Computed values

## Li2NiMn(PO4)2 in P21/m
r2SCAN+U results
calculated band gap Eg: 3.1 eV

## Ba₂EuNbO₆ in C2/m, monoclinic
r²SCAN results
heat of formation: -3.2 eV per atom

## ScAl₂CON in R3̄m, rhombohedral
r²SCAN results
net magnetic moment μ: 0.0 Bohr magnetons per atom

## 1T-SnS₂
Boltzmann equation in r2SCAN+rVV10 results
proportion of κL due to wave-like phonon tunnelling at room temperature (Boltzmann equation, r2SCAN): 1.00 %
lattice thermal conductivity anisotropy ratio κ_max/κ_min at room temperature (BTE, r2SCAN): 6.95
smallest eigenvalue of the κL tensor at room temperature (r2SCAN-BTE): 2.32 W/mK
r2SCAN Boltzmann-equation mean phonon linewidth relative to frequency at room temperature: 1.90 %
average κL at room temperature (BTE, r2SCAN): 11.54 W/mK
expt.: SnS2 (P-3m1): thermal conductivity = 3.45 W/(m K) (nanostructure, 16 nm, in the basal plane, 295 K, microfabricated thermoelectric measurement platform)

## Fe2Pt in I4/mmm, double counting: fixed, bands: r2scan, kelvin: 600, wavelength: 5000
r2SCAN+DMFT at 600 K with a fixed double counting, paramagnetic, from the conductivity under 0.5 eV results
ħω_p (DMFT, σ(ω) integrated from 0 to 0.5 eV): 4.99 eV

## LuZnAsO in P4/nmm, tetragonal
r²SCAN results
κL along a at room temperature (BTE, r2SCAN): 6.11 W/mK
lattice contribution to the thermal conductivity along b at room temperature (Boltzmann transport, r2SCAN meta-GGA): 6.11 W/mK
κph ∥ c (300 K, BTE, r2SCAN): 2.23 W/mK
phonon mean free path at which the normalized cumulative κL reaches 0.5 (BTE with r2SCAN, T = 300 K): 12.5 nm
κL (avg., isotopically pure, 300 K, r2SCAN-BTE): 4.84 W/mK
proportion of heat-carrying phonon scattering due to four-phonon interactions in an r2SCAN BTE calculation at room temperature: 9.9 %

## B1 SrTe
phonons at Γ and the response to a field (r2SCAN+rVV10) results
static permittivity entered in the AMSET transport calculation: 10.2
effective POP energy: 21 meV

## Sc₂Hf₃N₄ in C2/m, monoclinic
linear response in r2SCAN results
electron-phonon coupling strength: 0.50

## Lu₂ZrO₅ in Cmcm, orthorhombic
HSE06 results
largest principal value of the lattice thermal conductivity tensor at room temperature (HSE06, phonon BTE): 14.19 W/mK

## CaCdSe₂ in P4/nmm, tetragonal, (001) surface plane
r²SCAN results
ionization potential (IP): 6.0 eV

## β-NbON
HSE06 results
calculated smallest direct gap: 2.82 eV
expt.: NbON (P21/c): band gap = 2.1 eV (film)

## GaAl3N4 in Pm
r²SCAN results
electron band mass: 0.30 mₑ